Computed values

Formula & Space group & Case & Theory & Result & experiment \\
\hline
monoclinic F$_{5}$MnW & Cm, no. 8 & - & r2SCAN+U & max. atomic moment 4.13 μB; magnetic polarization J 0.00 T; energy advantage of parallel spin alignment over the best alternative arrangement -15.3 meV per magnetic atom & - \\
RuOs2O6 & P42/mnm & - & DFT (PBEsol) & magnetization M 0.00 μ_B/atom & - \\
K2NiPdF6 & P4/mbm & element: Pd & r2SCAN+U+V & mean U_LR (r2SCAN) 5.02 eV; mean extended Hubbard parameter V for metal–ligand pairs (r2SCAN, linear response) 1.44 eV & - \\
Gd2Mg2PdAg3 & Pn-3m & - & DFT (PBE) & E$_{f}$ -0.40 eV per atom & - \\
K2CrReO6 & Fm-3m & - & r2SCAN meta-GGA & magnetic polarization J 0.00 T & - \\
monoclinic S$_{4}$SiSr$_{2}$ & P2$_{1}$/m, no. 11 & - & HSE06 hybrid DFT & theoretical band gap 3.96 eV & optical gap 4.35 eV (roughly, the onset of absorption, at an unstated temperature, by diffuse reflectance, on a powder) \\
rhombohedral LiMnPO$_{4}$·6H$_{2}$O & R3, no. 146 & compare: mixture & DFT (PBEsol) & PBEsol equilibrium volume 8.11 Å3/atom; formation energy calculated with the PBEsol functional -1.364 eV per atom; highest PBEsol on-site magnetic moment 4.16 μB & - \\
LiCaC2N & Cm & - & DFT (PBEsol) & atomic volume 12.6 Å3/atom & - \\
K4Ni3F12 & I41/amd & - & r2SCAN+U & crystallographic density D$_{x}$ 3.61 g/cm³; decomposition energy (negative if stable) 10 meV atom⁻¹ & - \\
monoclinic Be$_{2}$BrH$_{4}$N & C2, no. 5 & - & r2SCAN+rVV10 & E$_{f}$ -0.56 eV per atom & - \\
monoclinic F$_{6}$FrHfRb & Cm, no. 8 & temperature: 300 & PET-MAD, anharmonic (SCPH), static frequency at 300 K, on a structure that the potential relaxed and DFT didn't & static SCPH frequency of the lowest zone-center optical mode at room temperature using an MLIP 22 cm^-1 & - \\
hexagonal Br$_{6}$CaCs$_{2}$Ni & P$\bar{6}$m2, no. 187 & - & r2SCAN meta-GGA & E$_{f}$ -1.75 eV per atom & - \\
monoclinic B$_{2}$O$_{5}$PbZn & C2, no. 5 & - & r2SCAN meta-GGA & E$_{f}$ -2.09 eV per atom & - \\
tetragonal Ba$_{2}$MnO$_{6}$Sb & I4/mmm, no. 139 & - & r2SCAN+U+rVV10 & theoretical band gap 0.46 eV & - \\
monoclinic ordered FeI$_{0.5}$Br$_{1.5}$ & Pm, no. 6 & - & r2SCAN+rVV10 & crystallographic density D$_{x}$ 4.94 g/cm³; decomposition energy (negative if stable) 29 meV atom⁻¹; cohesive energy 3.21 eV per atom & - \\
tetragonal Au$_{2}$MgO$_{4}$ & P$\bar{4}$2c, no. 112 & - & r2SCAN meta-GGA & magnetization M 0.00 μ_B/atom & - \\
rhombohedral CsScTe$_{5}$Zn$_{3}$ & R3m, no. 160 & - & r2SCAN meta-GGA & atomic volume 31.7 Å3/atom & - \\
orthorhombic Fe$_{2}$Ge & Cmcm, no. 63 & - & r2SCAN meta-GGA & crystallographic density D$_{x}$ 8.07 g/cm³; decomposition energy (negative if stable) 128 meV atom⁻¹; cohesive energy 4.34 eV per atom; total DOS at the Fermi energy 0.57 per eV per atom & - \\
tetragonal AlH$_{6}$MgMn & P4/nmm, no. 129 & - & r2SCAN meta-GGA & atomic volume 6.7 Å3/atom & - \\
Tl2Sn2Se3 & C2/c & - & r2SCAN+rVV10 & magnetization M 0.00 μ_B/atom & - \\
triclinic Br$_{7}$HgTa & P1, no. 1 & - & r2SCAN+D4 & E$_{f}$ -0.86 eV per atom & - \\
trigonal sodium gadolinium fluoride (NaGdF$_{4}$) & P3, no. 143 & - & DFT (PBE) & crystallographic density D$_{x}$ 5.42 g/cm³; decomposition energy (negative if stable) -35 meV atom⁻¹; cohesive energy 5.20 eV per atom & - \\
Ba2ZrO3F2 & P4/nmm & - & r2SCAN meta-GGA & crystallographic density D$_{x}$ 5.77 g/cm³; decomposition energy (negative if stable) 93 meV atom⁻¹; cohesive energy 6.23 eV per atom & - \\
tetragonal Np$_{2}$Ru$_{2}$Sn & P4/mbm, no. 127 & - & r2SCAN meta-GGA & atomic volume 20.6 Å3/atom & - \\